Task: estimate the GFN1-xTB (tight binding) result for trigonal Ge3Si in P3m1 (remark: without LO-TO splitting).
Answer: top zone-centre optical mode 324 cm⁻¹

Q: What does PBE0@PBE give for trigonal SnGeSi2O8 in P3?
A: The calculated band gap is 6.1 eV.

Q: What does PET-OMAD-S (machine-learned potential) give for rhombohedral TaTiC2 in R-3m (+2.4% [1-100] uniaxial strain)?
A: The mean atomic volume is 11 A^3/atom.

Q: What does DFT-LDA give for hexagonal Sr2AgAuSb2 in P-6m2 (remark: doubtful)?
A: The near-Fermi-level density of states (DOS, window half-width ≈ 0.2 eV) is 0.050 states/eV per atom.

Q: What does DFT-LDA give for rhombohedral Sc2AlGaO6 in R3 (remark: doubtful)?
A: The hole effective mass (harmonic mean over directions) is 2.533 m₀.

Q: What does GGA-PBEsol give for Gd2YO2 in I4/mmm?
A: The near-Fermi-level density of states (DOS, window half-width ≈ 0.2 eV) is 1.050 states/eV per atom, the spin polarization near the Fermi level is -22.61 % and the largest local magnetic moment (spin contribution) is 6.785 μB.

Q: What does MACE-MPA-0+D3(BJ) (machine-learned potential) give for tetragonal Ba3Pb2O7 in I4/mmm?
A: The heat of formation is -2.1 eV atom⁻¹.

Q: What does r2SCAN+D3(BJ) give for SnF2Br2 in Cmmm (+2.4% biaxial strain in the (010) plane)?
A: The electron effective mass m* is 0.44 m₀.

Task: estimate the r²SCAN result for HfMnZn in Ama2.
Answer: magnetization M 0.9 μ_B/atom

Q: What does GGA-PBE give for V6AlSb in Pm-3?
A: The mean atomic volume is 14 A^3/atom.

Q: What does GGA-PBE give for chalcopyrite BeSiN2 in I-42d (-0.8% [001] uniaxial strain)?
A: The electron effective mass m* is 0.36 m₀.

Task: estimate the GGA-PBE result for tetragonal Mg2CdSn2S5 in I4/mmm.
Answer: lowest optical phonon frequency at Γ (imaginary shown as negative) 41.87 cm⁻¹

Task: estimate the GGA-PBE result for rutile NbO2 in P42/mnm.
Answer: lattice parameter along the a axis 4.952 Å, length of lattice vector c 2.911 Å, D_calc 5.811 g/cc and average nearest-neighbor distance 2.025 Å
In the lab, it shows a = 4.84 Å (rutile) and a density of 5.9 g/cm³ (rutile type).

Task: estimate the GGA-PBE result for Fe5Co3Pt2 in P4/mmm.
Answer: lattice parameter along the a axis 2.786 Å, length of lattice vector c 16.23 Å, D_calc 11.15 g/cc and average nearest-neighbor distance 2.527 Å

Q: What does GGA-PBE give for tetragonal CuMnO2 in P4/mmm?
A: The lattice parameter along the a axis is 2.907 Å, the length of lattice vector c is 4.984 Å, the D_calc is 5.934 g/cc, the average nearest-neighbor distance is 2.055 Å, the min. Cu–1NN distance is 2.055 Å and the maximum first-shell bond length around copper is 2.055 Å.
In the lab, CuMnO2 (crednerite, C2/m) shows a density of 5.34 g/cm³.

Task: estimate the PET-OMAD-S (machine-learned potential) result for w-BN in P63mc (+2.25% shear strain between [1-100] and [11-20]) (remark: without LO-TO splitting).
Answer: top zone-centre optical mode 1130 cm⁻¹
Experiment gives unstrained BN (hexagonal, P63/mmc) a highest zone-centre phonon of 1370 cm⁻¹ (Lorentz oscillator parameters from literature infrared data).

Q: What does PBE+D3(BJ) give for trigonal HfSnS4 in P-3m1 ((0001) plane strained biaxially by +0.8%)?
A: The lowest optical phonon frequency at Γ (imaginary shown as negative) is 24.14 cm⁻¹.

Q: What does PBEsol+SOC give for cubic ZrN ((001) plane strained biaxially by -1.2%)?
A: The near-Fermi-level density of states (DOS, window half-width ≈ 0.2 eV) is 0.328 states/eV per atom and the avg. Fermi velocity vF is 10.15 10⁵ m/s.

Q: What does GGA-PBEsol give for AgLiS in Cmcm (-2% biaxial strain in the (010) plane)?
A: The calculated band gap is 1.2 eV.

Task: estimate the rSCAN result for zinc-blende SiGe in F-43m.
Answer: relative energy E_rel (reference: Imm2 structure) 9.09 meV per atom

Task: estimate the DFT-LDA result for rhombohedral Hf3Ti4N7 in R-3m (at 16 GPa).
Answer: near-Fermi-level density of states (DOS, window half-width ≈ 0.4 eV) 0.354 states/eV per atom

Q: What does DFT-LDA give for CaCH2O3Cl in C2/m (-2% biaxial strain in the (001) plane) (remark: doubtful)?
A: The electron effective mass m* is 2.75 m₀.

Q: What does SCAN give for rhombohedral Mn3CuO4 in R-3m?
A: The near-Fermi-level density of states (DOS, window half-width ≈ 0.2 eV) is 0.341 states/eV per atom, the spin polarization near the Fermi level is 99.80 % and the largest local magnetic moment (spin contribution) is 4.458 μB.

Task: estimate the rev-vdW-DF2 result for monoclinic SnCdSSe in Pm ((001) plane strained biaxially by +3%).
Answer: lattice parameter along the a axis 4.262 Å, lattice parameter b 4.236 Å, length of lattice vector c 11.21 Å, D_calc 5.616 g/cc, average nearest-neighbor distance 2.683 Å and min. S–1NN distance 2.630 Å

Q: What does r²SCAN give for trigonal MgZn2Te3 in P3m1 ((11-20) plane strained biaxially by +1.6%)?
A: The lattice parameter along the a axis is 4.432 Å, the length of lattice vector c is 22.06 Å, the D_calc is 4.827 g/cc, the average nearest-neighbor distance is 2.691 Å, the min. Mg–1NN distance is 2.756 Å and the maximum first-shell bond length around magnesium is 2.837 Å.

Q: What does GGA-PBE give for tetragonal ZrTiN2 in P4/mmm (+1% [001] uniaxial strain)?
A: The lattice parameter along the a axis is 3.141 Å, the length of lattice vector c is 4.474 Å, the D_calc is 6.288 g/cc, the average nearest-neighbor distance is 2.221 Å, the min. Ti–1NN distance is 2.221 Å and the maximum first-shell bond length around titanium is 2.237 Å.

Q: What does GGA-PBEsol give for orthorhombic ZrSi2 in Fddd?
A: The D_calc is 5.029 g/cc, the average nearest-neighbor distance is 2.644 Å, the lattice parameter along the a axis is 5.068 Å, the lattice parameter b is 8.608 Å, the length of lattice vector c is 8.925 Å and the mean Zr-site bond distance (CN = 10) is 2.816 Å.
Experiment gives ZrSi2 (orthorhombic, Cmcm) a density of 4860 kg/m³.

Task: estimate the PBE+D3(BJ) result for trigonal In4Ga4S3Se5 in P3m1.
Answer: calculated smallest valence-to-conduction band gap at the same k-point 0.599 eV

Task: estimate the DFT-LDA result for GaAlP2 in P3m1.
Answer: elastic stiffness constant C33 191.3 GPa, elastic stiffness constant C44 41.20 GPa, isotropic Poisson ratio (VRH) 0.259, empirical Vickers hardness estimate 7.735 GPa, longitudinal wave velocity of the polycrystalline aggregate 6.892 km/s and shear sound speed (polycrystalline) 3.931 km/s

Task: estimate the GLLB-SC result for wurtzite CdTe.
Answer: calculated smallest valence-to-conduction band gap at the same k-point 1.503 eV
Experiment gives CdTe (P63mc) a band gap of 1.47 eV (film, UV-Vis absorption).

Task: estimate the GGA-PBE result for alpha-quartz SiO2 in P3221.
Answer: bulk modulus B0 42 GPa
Measurements on SiO2 (P3221) find a bulk modulus of 36.5 GPa (quartz).

Task: estimate the vdW-DF-cx result for trigonal Zr2VSnSe8 in P-3m1.
Answer: magnetization M 0.1 μ_B/atom